Computed values

We ran GW (G0W0 from r²SCAN) on Re substituting for Ti in rutile TiO2 (space group P42/mnm) (1 in 16) (remark: doubtful) and found that its theoretical widest band gap in the vicinity of the Fermi level is 1.531 eV. In the lab, undoped TiO2 (rutile, P42/mnm) shows a band gap of 3.0 eV (bulk).
We ran DFT-LDA on hexagonal CdTe and found that its theoretical widest band gap in the vicinity of the Fermi level is 0.703 eV and its theoretical E_gap (HOMO-LUMO) is 0.703 eV. In experiments on CdTe (P63mc), the band gap is 1.47 eV (film, UV-Vis absorption).
We ran RS-DDH on a Cl atom occupying an O lattice site (ClO) (next to 1 Ni and 3 Sc) in NiSc4CaO8 (space group R3m) (substituted fraction x = 1/16) and found that its theoretical widest band gap in the vicinity of the Fermi level is 2.992 eV, its theoretical E_gap (HOMO-LUMO) is 2.992 eV, its total magnetization of the cell is 3 Bohr magnetons and its largest local spin magnetic moment μ_spin is 1.728 Bohr magnetons.
When Ag substituting for Mg in MgHgTe2 (space group P3m1) (1 in 9) is calculated with r²SCAN-L, the theoretical widest band gap in the vicinity of the Fermi level is 0.521 eV and the theoretical E_gap (HOMO-LUMO) is 0.000 eV.
We ran HSE06 hybrid DFT on GaBAs2 (space group P3m1) and found that its theoretical widest band gap in the vicinity of the Fermi level is 0.951 eV and its theoretical E_gap (HOMO-LUMO) is 0.951 eV.
When In substituting for Ge (site 1 of 5) in Sn2Ge6Se7Te (space group Cm) (1 in 12) is calculated with HSE06 hybrid DFT, the theoretical widest band gap in the vicinity of the Fermi level is 0.614 eV and the theoretical E_gap (HOMO-LUMO) is 0.000 eV.
We ran HSE06+D3(BJ) on Hf3S4SeTe (space group Cm) and found that its theoretical widest band gap in the vicinity of the Fermi level is 0.543 eV and its theoretical E_gap (HOMO-LUMO) is 0.543 eV.
We ran PBEsol+D3(BJ) on a Bi atom occupying a Te lattice site (BiTe) (site 2 of 2) in Ag2BaTe2 (space group Pnma) (substituted fraction x = 1/16) and found that its theoretical widest band gap in the vicinity of the Fermi level is 0.409 eV and its theoretical E_gap (HOMO-LUMO) is 0.000 eV.
When a Ge atom occupying a Te lattice site (GeTe) in zinc-blende ZnTe (substituted fraction x = 1/16) is calculated with HSE06 hybrid DFT, the theoretical widest band gap in the vicinity of the Fermi level is 1.798 eV and the theoretical E_gap (HOMO-LUMO) is 0.000 eV. Measurements on undoped ZnTe (zinc blende, F-43m) find a band gap of 2.25 eV.
When a Ge atom occupying a P lattice site (GeP) (6-fold site) in AuRbCsP (space group Amm2) (substituted fraction x = 1/8) is calculated with GW (G0W0 from r²SCAN), the theoretical widest band gap in the vicinity of the Fermi level is 0.948 eV and the theoretical E_gap (HOMO-LUMO) is 0.948 eV.
When Rh substituting for Si in Si2CN4 (space group Aea2) (6.25% Rh) is calculated with HSE06 hybrid DFT, the theoretical widest band gap in the vicinity of the Fermi level is 1.608 eV, the theoretical E_gap (HOMO-LUMO) is 1.608 eV, the total magnetization of the cell is 1 Bohr magnetons and the largest local spin magnetic moment μ_spin is 0.423 Bohr magnetons.
We ran HSE06 hybrid DFT on a neutral C-on-Ge antisite (next to 2 Ge and 2 Si) in Ge3Si2C3 (space group Fmm2) (40-atom cell) and found that its theoretical widest band gap in the vicinity of the Fermi level is 1.107 eV and its theoretical E_gap (HOMO-LUMO) is 1.107 eV.
We ran DD-r²SCANH on Zr2N2Se (space group P63/mmc) and found that its theoretical widest band gap in the vicinity of the Fermi level is 1.232 eV and its theoretical E_gap (HOMO-LUMO) is 1.232 eV.
We ran B3PW91 on a P atom occupying a S lattice site (PS) (next to 3 Cr and 1 In) in breathing pyrochlore Cr4InCuS8 (substituted fraction x = 1/16) and found that its theoretical widest band gap in the vicinity of the Fermi level is 0.569 eV, its theoretical E_gap (HOMO-LUMO) is 0.000 eV, its total magnetization of the cell is 23 Bohr magnetons and its largest local spin magnetic moment μ_spin is 3.045 Bohr magnetons.
We ran HSE06 hybrid DFT on an I atom occupying a Te lattice site (ITe) (site 1 of 3) in SnPb3SeTe3 (space group R3m) (substituted fraction x = 1/12) and found that its theoretical widest band gap in the vicinity of the Fermi level is 0.666 eV and its theoretical E_gap (HOMO-LUMO) is 0.000 eV.
We ran DFT (PBEsol) on V2Mg2O7 (space group C2/m) and found that its theoretical widest band gap in the vicinity of the Fermi level is 2.494 eV and its theoretical E_gap (HOMO-LUMO) is 2.494 eV.